## Mg5S4Se [R3m, no. 160]
GGA-PBEsol results
remark: without LO-TO splitting
highest optical phonon frequency at Γ: 400 cm⁻¹

## MnFe2Ni [I4/mmm]
r2SCAN meta-GGA results
remark: doubtful: it relaxed to a cell whose proportions differ from the given one's by over 8%; without LO-TO splitting
highest optical phonon frequency at Γ: 303 cm⁻¹

## LiCo2Si [Fm-3m, no. 225]
MACE-MPA-0 (machine-learned potential) results
remark: without LO-TO splitting
highest optical phonon frequency at Γ: 467 cm⁻¹

## Zr2Te [P63/mmc, no. 194], with the lattice vectors of Zr2Se
optPBE-vdW results
remark: without LO-TO splitting
highest optical phonon frequency at Γ: 281 cm⁻¹

## Ba2Zn3 [R-3m, no. 166]
MACE-MPA-0 (machine-learned potential) results
remark: without LO-TO splitting
highest optical phonon frequency at Γ: 113 cm⁻¹

## Li2HgBr4 [I-42m, no. 121], external pressure of 1.5 GPa
GGA-PBEsol results
remark: without LO-TO splitting
highest optical phonon frequency at Γ: 354 cm⁻¹

## PtPd5 [Cmmm, no. 65]
HSE06 hybrid DFT results
remark: without LO-TO splitting
highest optical phonon frequency at Γ: 221 cm⁻¹

## barium disilicide (BaSi2) [P6/mmm, no. 191], ε_biax = -3% in the (11-20) plane, all other strains zero
SevenNet-0 (machine-learned potential) results
remark: without LO-TO splitting
highest optical phonon frequency at Γ: 280 cm⁻¹
experiment: BaSi2 (orthorhombic, Pnma): highest zone-centre phonon = 486 cm⁻¹ (film, Raman microscopy)

## vanadium disulfide (VS2) [P63mc, no. 186]
HSE06+D3(BJ) results
remark: not the ground state; doubtful; without LO-TO splitting
highest optical phonon frequency at Γ: 505 cm⁻¹
experiment: VS2 (P-3m1): highest zone-centre phonon = 390 cm⁻¹ (powder, 5 K, far-infrared absorption in a CsI pellet)

## LaNiAl4Ge2 [R-3m], -1% biaxial strain in the (0001) plane
MACE-MPA-0 (machine-learned potential) results
remark: without LO-TO splitting
highest optical phonon frequency at Γ: 296 cm⁻¹

## Si4GeSn3 [P-43m, no. 215]
PET-OMat-S (machine-learned potential) results
remark: without LO-TO splitting
highest optical phonon frequency at Γ: 349 cm⁻¹

## GaAlBi2 [I-42d, no. 122]
optB88-vdW results
remark: without LO-TO splitting
highest optical phonon frequency at Γ: 272 cm⁻¹

## Al2BN2P [Imm2, no. 44]
GGA-PBEsol results
remark: without LO-TO splitting
highest optical phonon frequency at Γ: 800 cm⁻¹

## Cs2TiF4Cl2 [C2/m, no. 12], external pressure of 3 GPa
HSE06 hybrid DFT results
remark: without LO-TO splitting
highest optical phonon frequency at Γ: 597 cm⁻¹

## SrMg2TeO6 [R-3, no. 148]
r2SCAN+D4 results
remark: without LO-TO splitting
highest optical phonon frequency at Γ: 755 cm⁻¹

## Cu3S2 [R32], on the lattice of Pd3S2
GGA-PBEsol results
remark: without LO-TO splitting
highest optical phonon frequency at Γ: 247 cm⁻¹

## NiAs-type titanium monoselenide
r2SCAN meta-GGA results
remark: without LO-TO splitting
highest optical phonon frequency at Γ: 265 cm⁻¹

## HfBC [P63/mmc]
PET-OMat-S (machine-learned potential) results
remark: without LO-TO splitting
highest optical phonon frequency at Γ: 874 cm⁻¹

## MoMnFeAl [P4mm], +2.4% biaxial strain in the (100) plane
GGA-PBEsol results
remark: without LO-TO splitting
highest optical phonon frequency at Γ: 351 cm⁻¹

## TiTaMo4 [Cmmm, no. 65]
GGA-PBEsol results
remark: without LO-TO splitting
highest optical phonon frequency at Γ: 266 cm⁻¹

## Zr4IrCu [Cmmm, no. 65]
HSE06 hybrid DFT results
remark: without LO-TO splitting
highest optical phonon frequency at Γ: 236 cm⁻¹

## In2Al3P2Sb3 [R3m, no. 160]
GGA-PBEsol results
remark: without LO-TO splitting
highest optical phonon frequency at Γ: 413 cm⁻¹

## SrHSCl [P63mc, no. 186]
PET-OMat-S (machine-learned potential) results
remark: without LO-TO splitting
highest optical phonon frequency at Γ: 2647 cm⁻¹

## osmium tetroxide (OsO4) [I-42m, no. 121], external pressure of 6 GPa
rVV10 results
remark: without LO-TO splitting
highest optical phonon frequency at Γ: 974 cm⁻¹